Calculated properties

WTe2, 2D form by GGA-PBE -> ionization potential (IP) 4.69 eV
AlBN2 in P3m1 by HSE -> theoretical direct gap Eg,dir 6.367 eV
PtNi3GeSi3 in Pm, no. 6, under uniaxial strain of +2.4% in the [010] direction by GGA-PBEsol -> longest center-to-vertex distance in the Pt coordination polyhedron 2.763 Å, average transverse strain -0.919 %
Na2CdSnO4 in P-6m2, no. 187 by MACE-MPA-0 (machine-learned potential) -> elastic tensor component C44 32.75 GPa, Hill-averaged Poisson ratio 0.343, speed of sound (longitudinal, polycrystalline) 4.523 km/s, isotropic aggregate VS 2.213 km/s, Debye temperature (elastic) 297.2 K
Ba3Si6N4O9 in P3, +3% biaxial strain in the (0001) plane by GGA-PBEsol -> strain energy per atom 15.36 meV/atom, average in-plane normal stress (+ tensile, − compressive) 5.859 GPa
PtNi3Si4 in R3, no. 146, under biaxial strain of -1.5% in the (0001) plane by GGA-PBEsol -> theoretical electronic band gap 0.00 eV
GeSi7 in Pmm2, no. 25, at 3 GPa by rSCAN -> atomic volume 19.8 Å³/atom
SrTi3O6 in R32 by revPBE -> total magnetic moment per atom 0.19 μ_B/atom
MgO, under uniaxial strain of +0.75% in the [110] direction by PBE+D3(BJ) -> hole conductivity effective mass (directional harmonic mean) 0.860 m_0, strain energy per atom 0.428 meV/atom, uniaxial stress (tension positive) 2.309 GPa
HgZnS2 in P3m1, no. 156 by Stillinger-Weber (force field) -> elastic tensor component C44 22.91 GPa, Hill-averaged Poisson ratio 0.354, speed of sound (longitudinal, polycrystalline) 4.498 km/s, isotropic aggregate VS 2.139 km/s, Debye temperature (elastic) 254.4 K
TiBr3, 2D form, uniaxial ε = +0.75% along the shortest lattice translation by GGA-PBE -> total magnetic moment per atom 0.25 μ_B/atom
BiCuSeO in P4/nmm, no. 129 by PET-OMat-S (machine-learned potential) (remark: without LO-TO splitting) -> maximum zone-center phonon frequency (no LO-TO splitting) 411 1/cm
HfZr2NbO8 in P-42m, at 7.5 GPa by PET-OMat-S (machine-learned potential) -> atomic volume 10.8 Å³/atom
HfZrO4 in I4_1/a, no. 88, under biaxial strain of +3% in the (001) plane by PET-OMat-S (machine-learned potential) -> strain energy per atom 33.20 meV/atom, average in-plane normal stress (+ tensile, − compressive) 14.74 GPa
NiAs-type MoN by r²SCAN -> DOS near EF (about ±0.2 eV) 0.838 states/eV per atom
In5GaAs6 in P-4m2, no. 115, at 0.5 GPa by r²SCAN -> lowest zone-center optical phonon frequency (negative if imaginary) 40.55 1/cm
GaAl5Sb6 in Pm, no. 6, +2.25% shear, axes [010] and [100] by GGA-PBEsol -> strain energy per atom 1.457 meV/atom, τ_shear 0.709 GPa
HfTiO4 in P21/m by GGA-PBE -> formation energy from the elements -3.23 eV per atom [lab value: HfTiO4 (orthorhombic alpha-PbO2 type, disordered, Pbcn): formation enthalpy = -2034 kJ/mol, or -3.513 eV/atom (powder, 298 K, oxide-melt solution calorimetry with tabulated oxide enthalpies)]
Ge2SbGaTe5 in P3m1, no. 156, ordered P3m1 structure with 10% unlike-atom pairs by MACE-MPA-0 (machine-learned potential) (remark: doubtful: it includes the strain energy of another functional's geometry) -> formation energy from the elements -0.14 eV per atom
Sr3BPO3 in P6_3/mmc, no. 194 by SevenNet-0 (machine-learned potential) -> formation energy from the elements -2.34 eV per atom
W3Re in Immm, no. 71, under uniaxial strain of +0.8% in the [010] direction by r²SCAN -> DOS near EF (about ±0.2 eV) 0.586 states/eV per atom, mean carrier speed at the Fermi energy 6.460 10⁵ m/s, strain energy per atom 1.331 meV/atom, uniaxial stress (tension positive) 3.422 GPa
GeCrTe3 in R-3, no. 148, under biaxial strain of +1% in the (0001) plane by SevenNet-l3i5+D3(BJ) (machine-learned potential) -> atomic volume 27.1 Å³/atom [lab value: unstrained GeCrTe3 (R-3): volume = 27.36 Å³/atom (270 K, diffraction)]
TiReS4 in P-6m2, no. 187, lattice fixed to that of WReS4 by GGA-PBE -> total magnetic moment per atom 0.10 μ_B/atom
ZrPtS4 in P-3m1, no. 164 by MACE-MPA-0+D3(BJ) (machine-learned potential) -> polycrystalline shear modulus in the Voigt-Reuss-Hill approximation 24.90 GPa, Young's modulus (Voigt–Reuss–Hill average) 62.73 GPa, elastic tensor component C11 156.9 GPa, elastic tensor component C12 46.07 GPa, elastic tensor component C13 14.06 GPa, elastic tensor component C33 35.95 GPa